First-principles data

Formula  Symmetry  System  Method  Remark  Result  lab value
PbFeO(BO₃)  Pnma  -  PBE+U  in its own antiferromagnetic order  magnetic moment 0.00 μB per atom  -
Ni₃S₄  Fd-3m  -  rVV10  -  volume 15.5 Å^3/atom  volume 15.10 Å³/atom (diffraction)
CdSb-type ZnAs  -  on the r2SCAN structure  HSE06  -  theoretical lowest direct bandgap 1.39 eV  -
LaTi₂Al₂₀  Fd-3m  -  HSEsol  -  volume 16.9 Å^3/atom  volume 17.52 Å³/atom (298 K, diffraction)
Ru₃Sn₇  Im-3m  -  vdW-DF-cx  -  volume 20.5 Å^3/atom  volume 20.46 Å³/atom (293 K, diffraction)
rhombohedral BiI₃  -  -  r2SCAN0  -  volume 46.0 Å^3/atom  volume 42.23 Å³/atom (diffraction)
Ba₂YCu₄O₈  Cmmm  -  RPBE  -  volume 14.4 Å^3/atom  volume 13.47 Å³/atom (diffraction)
scheelite-type SrMoO4  I41/a  -  BEEF-vdW, with its ensemble's spread  -  formation energy from the elements -2.63 eV/atom  formation enthalpy -370 kcal/mol (298 K)
LiBaF₃  Pm-3m  -  B3LYP  -  static dielectric constant ε0 17.1  static permittivity 11.71 (cubic)
Tl-2212 (Tl₂Ba₂CaCu₂O₈)  -  -  LDA  -  magnetic moment 0.00 μB per atom  -
Tm₂ZnS₄  Pnma  -  optB86b-vdW  -  formation energy from the elements -1.78 eV/atom  -
CeRhAs  Pnma  -  SCAN  -  magnetic moment 0.00 μB per atom  -
ZnAl₂O₄ spinel  Fd-3m  on the r2SCAN structure  DD-r2SCANH with spin-orbit coupling  -  theoretical lowest direct bandgap 7.75 eV  -
CsB₃O₅  P2₁2₁2₁  -  PBEsol  -  volume 13.6 Å^3/atom  volume 13.35 Å³/atom (diffraction)
A15 V3Sn  Pm-3n  -  PET-OMATPES (a learned potential that was trained on r2SCAN), at its own relaxed structure and not DFT's  -  formation energy from the elements -0.11 eV/atom  formation enthalpy -66.9 kJ/mol, or -0.173 eV/atom (cubic, 298 K)
Gd₂CuO₄  I4/mmm  -  HSE06+D3  -  spin contribution to the Gd magnetic moment 6.85 μB; spin contribution to the Cu magnetic moment 0.65 μB  -
CdSiP₂  I-42d  -  HSE06+D3  -  lattice constant a 5.625 angstrom; unit-cell parameter c 10.350 angstrom  a = 5.678 Å
TlTaS₃  Pnma  -  revTPSS  -  formation energy from the elements -0.79 eV/atom  -
spinel Tm₂CdS₄  -  -  LDA  -  lattice constant a 10.898 angstrom  a = 11.1 Å (spinel)
full-Heusler Ru₂VGe  -  -  optB88-vdW  -  volume 13.7 Å^3/atom  -
cubic Rb₂SnBr₆  -  on the r2SCAN+rVV10 structure  HISS  -  theoretical bandgap 2.68 eV  -
CoPS₃  C2/m  -  rVV10  -  formation energy from the elements -0.25 eV/atom  -
Re₂Al  I4/mmm  -  r2SCAN+D4  -  volume 14.1 Å^3/atom  -
rock-salt LaS  Fm-3m  -  PET-MAD (a learned potential that was trained on r2SCAN), at its own relaxed structure and not DFT's  -  volume 25.6 Å^3/atom  volume 24.24 Å³/atom (diffraction)